Computed values

GGA-PBEsol gives Sn4S5Te3 [Cm] a lattice parameter a of 13.25 Å, a length of lattice vector b of 7.398 Å and a unit-cell edge length c of 7.774 Å. GGA-PBE predicts that monoclinic Cu2RbKCl3Br3 [Cm, monoclinic] (remark: doubtful: it includes the strain energy of another functional's geometry) has a Rb2Cu2Cl3Br3–K2Cu2Cl3Br3 mixing energy (Cm endmembers as reference) of -3.418 meV/atom. GGA-PBEsol gives the (1 1 0) facet of beta-Y2Si2O7 [C2/m, monoclinic] (16.1 Å thick film) an EA of 2.1 eV. GGA-PBE gives InAg3O2 [Pmma] a DOS within ~0.4 eV of E_F of 0.170 states/eV per atom. GGA-PBEsol gives trigonal Cu2InAlO4 (copper indium aluminum oxide) [P-3m1, trigonal] a lowest ω_opt(Γ) (< 0 if imaginary) of 44.26 1/cm and an average high-frequency dielectric constant of 5.546. GGA-PBEsol gives monoclinic Ru-Co compound RuCo5 [C2/m, monoclinic] a lattice parameter a of 12.93 Å, a length of lattice vector b of 2.493 Å, a unit-cell edge length c of 4.323 Å, a theoretical density of 10.01 g/cm3, a ⟨d_NN⟩ of 2.447 Å and an interaxial angle β in the conventional cell of 109.5 °. GGA-PBE predicts that spinel Cr2CdS4 [Fd-3m, cubic] has a highest spin magnetic moment among all atomic sites of 2.923 μB. Experiment gives it an ordered moment of 3 μB (normal cubic spinel, single crystal, for Cr, 2 K, SQUID magnetometry). PET-OMat-S+D3(BJ) (machine-learned potential) predicts that the (1 0 1) facet of tetragonal LiMgN (lithium magnesium nitride) [P4_2/mmc, tetragonal] (5.8 Å thick film) has a surface energy of 1.1 J/m². GGA-PBEsol predicts that Sb_{Si} (site 2 of 3) in monoclinic Ti3ZrSi3Ge [Pm, monoclinic] (+2.4% biaxial strain in the (001) plane (indexed on the ordered cell), 16.7% Sb doping) has a lattice parameter a of 5.215 Å, a length of lattice vector b of 3.731 Å, a unit-cell edge length c of 7.188 Å, an average bond length at the dopant site (9 nearest neighbors) of 2.758 Å and a relative change in volume per atom of 2.353 %. GGA-PBE predicts that orthorhombic Al8Ni4NbTaTi2 [Fmm2, orthorhombic] has a DOS within ~0.4 eV of E_F of 0.770 states/eV per atom and a TiTaNi2Al4–TiNbNi2Al4 mixing energy (Pmm2 endmembers as reference) of -0.490 meV/atom. PBE+D3(BJ) predicts that hexagonal NbSe2 (niobium selenide) [P6_3/mmc, hexagonal] has a formation enthalpy of -0.9 eV/atom. PET-MAD-S 1.6 (machine-learned potential) gives Sn4Te3Se [Pm-3m] (remark: doubtful: the cell and its end members may not have kept one structure) a SnTe–SnSe mixing energy (Fm-3m endmembers as reference) of 22.71 meV/atom.